Simulation summary

formula, symmetry, system, theory, result, measured
MnRe, "Fd-3m, #227", -, r²SCAN, net moment 0.00 μB per atom, -
alpha-LaB3O6, -, treated as non-magnetic, GGA-PBE, energy of formation -2.75 eV per atom, -
SiPN3, Cc, -, HSE, computed band gap 5.75 eV, -
TaMnO3F, "Pc, #7", -, r²SCAN+U, volume 12.2 Å³ per atom, -
Ni12NaB6, "R-3m, #166", -, GGA-PBE, energy of formation -0.26 eV per atom, -
CdLaLiAs2, "P3m1, #156", -, HSE, computed band gap 0.72 eV, -
Cs3HgCd2P3, Pmmn, -, HSE, computed band gap 0.65 eV, -
rhombohedral AlBiO3, -, -, HSE, volume 11.1 Å³ per atom, -
Ge2SbTe2, "R3m, #160", -, r²SCAN+D4, volume 28.6 Å³ per atom, -
Li2SiO3, "C2/m, #12", -, HSE, volume 7.5 Å³ per atom, Li2SiO3 (Cmc21): volume = 9.84 Å³/atom (diffraction)
Bi2CoZr6, "P-62m, #189", -, r²SCAN, energy of formation -0.40 eV per atom, -
K5Tl3Gd2O10, R-3m, -, r²SCAN, energy of formation -1.87 eV per atom, -
Co11O16, "C2/m, #12", -, r²SCAN+U, volume 9.6 Å³ per atom, -
C3HS5Br, P1, -, r²SCAN+D4, volume 19.1 Å³ per atom, -
Cs2LiCoC6N6, "Fm-3m, #225", -, r²SCAN+rVV10, net moment 0.00 μB per atom, -
Sr2CoMoO6, Fm-3m, -, "PBEsol+DMFT at 600 K, paramagnetic", largest instantaneous local moment along one axis by DMFT 2.87 μB; paramagnet's largest lasting local moment along one axis by DMFT 2.8 μB; gap of the paramagnet by DMFT 1.3 eV, -
beta-CrPO4, -, -, r²SCAN+rVV10, energy of formation -2.47 eV per atom, -
TiAl2Si, P4/nmm, -, GGA-PBE, volume 15.0 Å³ per atom, -
Pb3O4, "Pnnm, #58", -, r²SCAN+rVV10, volume 17.8 Å³ per atom, "Pb3O4 (Pbam): volume = 18.19 Å³/atom (180 K, diffraction)"
Zn2SrP2, "P-3m1, #164", -, r²SCAN+rVV10, volume 20.2 Å³ per atom, -
TlNa4F5, "R-3m, #166", -, DD-r²SCANH with spin-orbit coupling, excess of the least direct gap over the band gap by DD-r2SCANH 0.46 eV, -
MnBr, "R-3m, #166", -, r²SCAN+U+rVV10, density 4.51 g/cm³; energy above competing phases 224 meV/atom, -
NiCoMnSb, "F-43m, #216", -, r²SCAN, largest atomic moment 3.83 μB; magnetisation 1.27 T; size of the spin polarisation at Fermi level 52 %; lead of parallel spins over the best other order 30 meV per magnetic atom, -
SnNa2SiS4, "I-42m, #121", -, r²SCAN, volume 23.4 Å³ per atom, -